At the r2SCAN+rVV10 level, Mo2TeSeS2 in P3m1 (remark: without LO-TO splitting) shows a highest optical phonon frequency at Γ of 452 cm-1.

According to r2SCAN+U, In₂AlVO₆ in R3 (remark: without LO-TO splitting) has a highest optical phonon frequency at Γ of 679 cm-1.

At the PBEsol+U level, triclinic CuWO4 in P-1 (remark: without LO-TO splitting) shows a highest optical phonon frequency at Γ of 890 cm-1. Experiment gives CuWO4 (P-1) a highest zone-centre phonon of 906 cm⁻¹ (single crystal, Raman scattering).

According to DFT-r2SCAN, CsC₃ON₃ in P2₁/c (remark: without LO-TO splitting) has a highest optical phonon frequency at Γ of 2269 cm-1.

At the r2SCAN+U level, CrNb₃(PO₄)₆ in R3 (remark: without LO-TO splitting) shows a highest optical phonon frequency at Γ of 1294 cm-1.

At the DFT-r2SCAN level, hexagonal lutetium sesquioxide (remark: without LO-TO splitting) shows a highest optical phonon frequency at Γ of 537 cm-1. Experiment gives Lu2O3 (Ia-3) a highest zone-centre phonon of 612 cm⁻¹ (Raman).

At the r2SCAN+rVV10 level, tetragonal potassium hexabromotellurate(IV) (remark: has imaginary modes; without LO-TO splitting) shows a highest optical phonon frequency at Γ of 194 cm-1.

According to r2SCAN+rVV10, AlSiS₃ in P3̄1m (remark: without LO-TO splitting) has a highest optical phonon frequency at Γ of 622 cm-1.

At the DFT-r2SCAN level, CuIn₄SnS₈ in R3m (remark: without LO-TO splitting) shows a highest optical phonon frequency at Γ of 335 cm-1.

At the DFT-r2SCAN level, BaP₃ in C2/m (remark: without LO-TO splitting) shows a highest optical phonon frequency at Γ of 436 cm-1.

At the DFT-r2SCAN level, orthorhombic antimony sesquioxide in Pccn (remark: without LO-TO splitting) shows a highest optical phonon frequency at Γ of 715 cm-1. Experiment gives it a highest zone-centre phonon of 683.3 cm⁻¹ (powder, Raman).

At the DFT-r2SCAN level, Zn₂SiSe₄ in I4̄2m (remark: without LO-TO splitting) shows a highest optical phonon frequency at Γ of 422 cm-1.

According to r2SCAN+U, O′3-type Na₃Co₂SbO₆ (remark: without LO-TO splitting) has a highest optical phonon frequency at Γ of 612 cm-1.

According to r2SCAN+U, CoAlF₅ in C2/m (remark: has imaginary modes; without LO-TO splitting) has a highest optical phonon frequency at Γ of 750 cm-1.

According to r2SCAN+rVV10, Cs₂PbO₂ in P1̄ (remark: without LO-TO splitting) has a highest optical phonon frequency at Γ of 504 cm-1.

According to r2SCAN+rVV10, Na₃DyCl₆ in P2₁/c (remark: without LO-TO splitting) has a highest optical phonon frequency at Γ of 279 cm-1.